Calculated properties

PBE+D3 run on Bi2Te2Se, two-dimensional crystal, -0.75% biaxial strain in its plane finished: E_vac − E_VBM = 5.26 eV
GW (G0W0@PBE) run on Y2InGaO6 (space group P-3m1, No. 164) finished: calculated bandgap = 2.23 eV
SevenNet-0 (machine-learned potential) run on KFeZr2O6 (space group Amm2) (remark: not the ground state) finished: mean atomic volume = 14.7 Å3/atom
LDA run on LaNdH6 (space group R-3m), -0.75% biaxial strain in the (0001) plane finished: ε_⊥ (normal to the (0001) plane) = 0.247 %
PBE run on yttrium niobate (YNbO4) (space group P-1, No. 2) finished: m_e* = 1.67 m₀
MACE-MPA-0+D3(BJ) (machine-learned potential) run on hexagonal yttrium orthoaluminate (space group P63/mmc, No. 194) finished: energy relative to the Pm-3m phase = -1.98 meV atom⁻¹
r²SCAN run on SnSi5Ge6 (space group Pm, No. 6), -1.6% uniaxial strain along [100] finished: calculated lowest direct bandgap = 0.525 eV
PBE run on simple cubic silicon finished: mean atomic volume = 16.3 Å3/atom; vs experiment: Si (Fd-3m): volume = 20.02 Å³/atom (diffraction)
RPBE run on Zr2CN (space group R-3m, No. 166) finished: mean atomic volume = 12.8 Å3/atom
PBE run on Li2CS3 (space group P63/mcm, No. 193) finished: E_f = -0.52 eV/atom
PET-MAD-S 1.6 (machine-learned potential) run on MoCo2B4 (space group Immm, No. 71) finished: mean atomic volume = 8.0 Å3/atom; vs experiment: volume = 8.34 Å³/atom (diffraction)
WC run on Sc2ZnO4 (space group R3m, No. 160) (remark: doubtful: it includes the strain energy of another functional's geometry) finished: E_f = -2.91 eV/atom
PET-MAD-S 1.6+D3(BJ) (machine-learned potential) run on 33R-silicon carbide, -0.5% uniaxial strain along [1-100] finished: strain energy E_s = 0.327 meV atom⁻¹, longitudinal stress in uniaxial tension (+) or compression (−) = -2.110 GPa
rigid-ion Morse (force field) run on Ca2TiSnO6 (space group P4/mmm, No. 123) finished: elastic stiffness c44 = 96.83 GPa
PBE run on CoFeF4 (space group Cmmm, No. 65) finished: mean atomic volume = 12.3 Å3/atom
GFN1-xTB (tight binding) run on rock-salt AlAs (space group Fm-3m), +1.5% biaxial strain in the (001) plane finished: mean atomic volume = 17.0 Å3/atom; vs experiment: unstrained AlAs (F-43m): volume = 22.67 Å³/atom (diffraction)
HSE06@PBE run on cesium silver antimony chloride double perovskite (space group Fm-3m, No. 225), +1.5% biaxial strain in the (001) plane finished: calculated bandgap = 2.05 eV
revPBE run on LiLaBi2O7 (space group I-4m2, No. 119), on the lattice of LiLaNb2O7 (remark: doubtful) finished: density of electronic states g(E) within roughly 0.4 eV on either side of the Fermi level = 0.086 states/eV per atom
r²SCAN run on Mg3NiP2O9 (space group C2/m, No. 12) finished: magnetic moment per atom = 0.13 μB per atom
r²SCAN+rVV10 run on lutetium nickel borocarbide (LuNi2B2C) (space group I4/mmm, No. 139) (remark: doubtful: it includes the strain energy of another functional's geometry) finished: E_f = -0.58 eV/atom
WC run on ScNiBi (space group F-43m, No. 216), on the lattice of ScNiSb finished: G_H = 71.22 GPa, isotropic Young's modulus in the Voigt–Reuss–Hill (VRH) scheme = 181.9 GPa, elastic stiffness c11 = 242.8 GPa, elastic stiffness c12 = 82.55 GPa, elastic stiffness c44 = 65.85 GPa
HSE06 run on ZrSnS4, two-dimensional crystal, +2% uniaxial strain in its plane, at right angles to a shortest lattice vector finished: calculated lowest direct bandgap = 1.715 eV
PBE run on BST50 (BaSrTi2O6) (space group P4/mmm, No. 123), -0.75% uniaxial strain along [001] finished: unit-cell parameter a = 3.990 Å, lattice parameter c = 7.901 Å, ρ_calc = 5.501 g/cm3, nearest-neighbor distance averaged over all atoms = 2.140 Å, smallest first-neighbour distance of barium = 2.821 Å, longest Ba–neighbour distance in the first coordination sphere = 2.850 Å
PBEsol run on rock-salt SnP (space group Fm-3m) finished: mean atomic volume = 20.9 Å3/atom